First-principles data

YScAs (space group P4/nmm) by PET-MAD-S 1.6 (machine-learned potential) → volume per atom 22 Å3/atom
In5P3Sb2 (space group Imm2) by DFT (PBEsol) → volume per atom 29 Å3/atom
CsPbI₂Cl (space group Pmn2₁, #31) by DFT (PBEsol) → volume per atom 40 Å3/atom
rock-salt NaCl (space group Fm-3m) by PBEsol+D3(BJ) → volume per atom 21 Å3/atom [experiment: volume 22.43 Å³/atom (diffraction)]
MnRh2Al (space group Fm-3m) by SevenNet-0 (machine-learned potential) → volume per atom 14 Å3/atom
KNa2Au3P2 (space group R-3m) by SG4 → volume per atom 23 Å3/atom
Co₂AlSi (space group P2₁, #4) by DFT (PBEsol) → volume per atom 11 Å3/atom
Cd2MgZn3O6 (space group Cm) by MACE-MPA-0 (machine-learned potential) → volume per atom 14 Å3/atom
Au₆Cu₅In (space group P2/m, #10) by DFT (r2SCAN) → volume per atom 15 Å3/atom
AgCdInSe₃ (space group Cm, #8) by DFT (PBEsol) → volume per atom 28 Å3/atom
Sr₄Cu₄Sb₃As (space group I4mm, #107) by DFT (PBEsol) → volume per atom 24 Å3/atom
FeNiMn₁₂Pd₂ (space group Amm2, #38) by DFT (PBEsol) (remark: doubtful) → volume per atom 11 Å3/atom
Y2O2Se (space group I4/mmm) by SevenNet-l3i5 (machine-learned potential) → volume per atom 18 Å3/atom
La5As2P2Sb (space group C2/m) by MACE-MPA-0 (machine-learned potential) → volume per atom 30 Å3/atom
HfPd₂Au₆ (space group C2/m, #12) by DFT (PBEsol) → volume per atom 17 Å3/atom
MgPt4Pd4 (space group I4/mmm) by hybrid DFT (HSE06) → volume per atom 15 Å3/atom
Au₂Al (space group Cmc2₁, #36) by PET-OMat-S (machine-learned potential) → volume per atom 17 Å3/atom
FeCo₂Pd₃ (space group Cm, #8) by SevenNet-l3i5 (machine-learned potential) (remark: doubtful) → volume per atom 14 Å3/atom
PbCN₂ (space group Pnma, #62) by DFT-LDA → volume per atom 15 Å3/atom [experiment: PbCN2 (Pna21): volume 15.75 Å³/atom (diffraction)]
BaSnO3 (space group C2/c) by DFT (PBEsol) → volume per atom 17 Å3/atom [experiment: BaSnO3 (Pm-3m): volume 13.87 Å³/atom (diffraction)]
BaScSi (space group P4/nmm, #129) by DFT (r2SCAN) → volume per atom 29 Å3/atom
CsHgBrI₂ (space group P2₁/m, #11) by MACE-MPA-0 (machine-learned potential) → volume per atom 51 Å3/atom
HfZr₃S₈ (space group R3̄m, #166) by rev-vdW-DF2 → volume per atom 23 Å3/atom
Ag₂SnSSe₂ (space group Cmc2₁, #36) by PET-MAD-S 1.6 (machine-learned potential) → volume per atom 27 Å3/atom